Calculated properties

Q: What does HSE06 hybrid DFT give for orthorhombic SrP2O6 (Fdd2, No. 43)?
A: The calculated lowest direct bandgap is 7.43 eV, the theoretical density is 3.00 g/cm³ and the ΔE vs. competing phases is 15 meV atom⁻¹.
When SrP2O6 (amorphous) is measured, the density is 3.2 g/cm³ (metaphosphate glass).

Q: What does r2SCAN meta-GGA give for orthorhombic TlPbF6 (Amm2, No. 38)?
A: The magnetic moment is 0.0 Bohr magnetons per atom.

Q: What does r2SCAN meta-GGA give for monoclinic Si3B4O12 (Cm, No. 8)?
A: The theoretical density is 1.21 g/cm³, the ΔE vs. competing phases is 37 meV atom⁻¹ and the atomization energy per atom is 6.57 eV/atom.

Q: What does HSE06 hybrid DFT give for K2ZrAs2Se6 (P-3)?
A: The calculated VBM–CBM gap is 2.2 eV.

Q: What does HSEsol give for tetragonal CuAlSnSe4 (I-4, No. 82)?
A: The formation energy per atom is -0.6 eV/atom.

Q: What does r2SCAN+U give for Na2CoSiO4 (I-4)?
A: The atomic volume is 12 Å^3/atom.

Task: estimate the GGA-PBE result for monoclinic MnFe4CoSi4 (Cm, No. 8).
Answer: formation energy per atom -0.4 eV/atom

Q: What does r2SCAN meta-GGA give for tetragonal Tl4BaSBr4 (I4/mmm, No. 139)?
A: The calculated lowest direct bandgap is 2.50 eV.

Task: estimate the r2SCAN+rVV10 result for monoclinic KScSi2O5(OH)2 (P21, No. 4).
Answer: atomic volume 12 Å^3/atom

Q: What does r2SCAN+rVV10 give for BaSn2As2 (R-3m)?
A: The formation energy per atom is -0.7 eV/atom.

Task: estimate the r2SCAN meta-GGA result for monoclinic CuNi3O4 (C2/m, No. 12).
Answer: calculated lowest direct bandgap 1.17 eV

Q: What does r2SCAN+rVV10 give for hexagonal Ra2CaI6 (P-62m, No. 189)?
A: The formation energy per atom is -2.0 eV/atom.

Task: estimate the GGA-PBE result for trigonal CrTiS2 (P-3m1, No. 164).
Answer: theoretical density 4.59 g/cm³, ΔE vs. competing phases 103 meV atom⁻¹, atomization energy per atom 4.86 eV/atom and DOS at the Fermi level 0.55 per eV per atom

Task: estimate the r2SCAN meta-GGA result for tetragonal TlGa2F7 (I4/mmm, No. 139).
Answer: theoretical density 6.42 g/cm³, ΔE vs. competing phases 211 meV atom⁻¹ and atomization energy per atom 3.89 eV/atom

Task: estimate the r2SCAN+rVV10 result for monoclinic BaMgAs2S5 (C2, No. 5).
Answer: magnetic moment 0.0 Bohr magnetons per atom

Task: estimate the GGA-PBE result for Cs2MoO4 (C2/m).
Answer: atomic volume 24 Å^3/atom
Experimentally, Cs2MoO4 (Pnma) has a volume of 23.15 Å³/atom (diffraction).

Task: estimate the r2SCAN meta-GGA result for hexagonal VMo3H4 (P63/mmc, No. 194).
Answer: shear modulus of elasticity 98 GPa and Young's modulus of elasticity 259 GPa

Task: estimate the GGA-PBE result for orthorhombic Nb2Ni2RuSi4 (Cmce, No. 64).
Answer: theoretical density 7.07 g/cm³, ΔE vs. competing phases 86 meV atom⁻¹, atomization energy per atom 5.98 eV/atom and DOS at the Fermi level 0.44 per eV per atom

Task: estimate the r2SCAN meta-GGA result for triclinic Na2B4O6(C2O4) (P1, No. 1).
Answer: calculated VBM–CBM gap 3.8 eV

Q: What does r2SCAN meta-GGA give for BaZn2Sb2 (I4/mmm)?
A: The theoretical density is 6.13 g/cm³, the atomization energy per atom is 2.63 eV/atom and the DOS at the Fermi level is 0.06 per eV per atom.

Task: estimate the optB86b-vdW result for orthorhombic Li(NH3)I (Cmc21, No. 36).
Answer: exfoliation energy (E_exf) 17.7 meV/Å², single-layer E_vac − E_VBM (E_vac − E_F for a metal) 5.30 eV, total magnetic moment per area of an isolated single layer 0 μB per nm², calculated difference between the minimum direct gap and the fundamental band gap of the freestanding monolayer 0.00 eV and calculated bandgap difference ΔE_g (isolated layer minus bulk crystal) -0.37 eV

Q: What does r2SCAN meta-GGA give for LaPdSb (P63/mmc) (no spin)?
A: The atomic volume is 26 Å^3/atom.

Q: What does r2SCAN meta-GGA give for trigonal GdZnSn (P3m1, No. 156)?
A: The theoretical density is 7.92 g/cm³, the ΔE vs. competing phases is 73 meV atom⁻¹, the atomization energy per atom is 3.51 eV/atom and the DOS at the Fermi level is 0.39 per eV per atom.

Task: estimate the r2SCAN meta-GGA result for monoclinic K2Ag4Se3 (C2/m, No. 12).
Answer: calculated VBM–CBM gap 0.2 eV

Q: What does r2SCAN+U+rVV10 give for cubic VO (Pm-3m, No. 221)?
A: The largest atomic magnetic moment is 1.43 μB, the net magnetization is 0.00 T and the magnitude of the spin polarisation P at the Fermi energy is 0.0 %.

Task: estimate the GGA-PBE result for orthorhombic NaInI4 (F222, No. 22).
Answer: atomic volume 94 Å^3/atom
In experiments on NaInI4 (P21/c), the volume is 42.34 Å³/atom (diffraction).

Task: estimate the r2SCAN+rVV10 result for trigonal Ga2HfS4 (P-3m1, No. 164).
Answer: atomic volume 22 Å^3/atom

Q: What does r2SCAN meta-GGA give for orthorhombic Na2Be2Si3O9 (Pnma, No. 62)?
A: The magnetic moment is 0.0 Bohr magnetons per atom.

Task: estimate the PBEsol+U+V (U and V by linear response) result for triclinic Li2CoSiO4 (P1, No. 1) (element: Co).
Answer: maximum atomic moment m_max within PBEsol+U+V 2.51 μB

Q: What does r2SCAN meta-GGA give for cubic Ti4Ni7In4 (P-43m, No. 215)?
A: The atomic volume is 15 Å^3/atom.

Q: What does r2SCAN meta-GGA give for tetragonal Hf2Rh2Sn (P4/mbm, No. 127) (spin-paired calculation)?
A: The formation energy per atom is -0.8 eV/atom.

Task: estimate the r2SCAN+rVV10 result for rhombohedral RbC3F (R-3m, No. 166).
Answer: calculated VBM–CBM gap 0.1 eV